PBE+D3(BJ) run on ordered In0.5Ga0.5S [R3m, rhombohedral] (remark: without LO-TO splitting) finished: highest phonon wavenumber at q = 0 (without LO–TO splitting) = 323 cm-1
revPBE run on TaNbSb2 [Imm2] (remark: without LO-TO splitting) finished: highest phonon wavenumber at q = 0 (without LO–TO splitting) = 222 cm-1
DFT-PBE run on CaF2 (calcium fluoride) [P42/mnm, tetragonal], +2.4% (001) biaxial strain (remark: without LO-TO splitting) finished: highest phonon wavenumber at q = 0 (without LO–TO splitting) = 391 cm-1; vs lab value: unstrained CaF2 (fluorite, Fm-3m): highest zone-centre phonon = 323 cm⁻¹ (single crystal, 300 K, Raman spectroscopy)
DFT-PBEsol run on AsIn3Sb2 [Imm2, orthorhombic], ε_biax = +2.25% in the (001) plane, all other strains zero (remark: without LO-TO splitting) finished: highest phonon wavenumber at q = 0 (without LO–TO splitting) = 194 cm-1
DFT-PBEsol run on ordered ZnSe0.5S0.5 [P-4m2, tetragonal], +1% (001) biaxial strain (remark: without LO-TO splitting) finished: highest phonon wavenumber at q = 0 (without LO–TO splitting) = 280 cm-1
PET-OMAD-S+D3(BJ) (machine-learned potential) run on ordered In0.5Ga0.5S0.5Se0.5 [P-6m2, hexagonal], -0.75% (0001) biaxial strain (remark: without LO-TO splitting) finished: highest phonon wavenumber at q = 0 (without LO–TO splitting) = 329 cm-1
MACE-MPA-0+D3(BJ) (machine-learned potential) run on Cu2O [Pn-3m], -0.75% uniaxial strain along [001] (remark: without LO-TO splitting) finished: highest phonon wavenumber at q = 0 (without LO–TO splitting) = 634 cm-1; vs lab value: unstrained Cu2O (cuprite, Pn-3m): highest zone-centre phonon = 605 cm⁻¹ (single crystal, infrared reflectance with Kramers-Kronig transformation)
DFT-PBEsol run on Al2GaN4Y [P-42m, tetragonal] (remark: without LO-TO splitting) finished: highest phonon wavenumber at q = 0 (without LO–TO splitting) = 694 cm-1
DFT-PBE run on Ge3O8Ti [C2/m, monoclinic] (remark: without LO-TO splitting) finished: highest phonon wavenumber at q = 0 (without LO–TO splitting) = 776 cm-1
PET-OMAD-S (machine-learned potential) run on MgSnN2 (magnesium tin nitride) [R3m, rhombohedral] (remark: without LO-TO splitting) finished: highest phonon wavenumber at q = 0 (without LO–TO splitting) = 663 cm-1
SevenNet-l3i5 (machine-learned potential) run on As3AuIn3P [Amm2, orthorhombic] (remark: without LO-TO splitting) finished: highest phonon wavenumber at q = 0 (without LO–TO splitting) = 286 cm-1
MACE-MPA-0+D3(BJ) (machine-learned potential) run on ZrGeSi2O8 [P2/m] (remark: without LO-TO splitting) finished: highest phonon wavenumber at q = 0 (without LO–TO splitting) = 860 cm-1
SevenNet-0 (machine-learned potential) run on FeMn2CSn [P4/mmm] (remark: without LO-TO splitting) finished: highest phonon wavenumber at q = 0 (without LO–TO splitting) = 476 cm-1
DFT-PBEsol run on ordered AlP0.75As0.25 [P-4m2, tetragonal] (remark: without LO-TO splitting) finished: highest phonon wavenumber at q = 0 (without LO–TO splitting) = 457 cm-1
PET-MAD-S 1.6 (machine-learned potential) run on MgZrN2 [Ima2] (remark: without LO-TO splitting) finished: highest phonon wavenumber at q = 0 (without LO–TO splitting) = 793 cm-1
DFT-PBE run on ordered Mg0.25Cd0.5Zn0.25S [Pmmm, orthorhombic] (remark: without LO-TO splitting) finished: highest phonon wavenumber at q = 0 (without LO–TO splitting) = 282 cm-1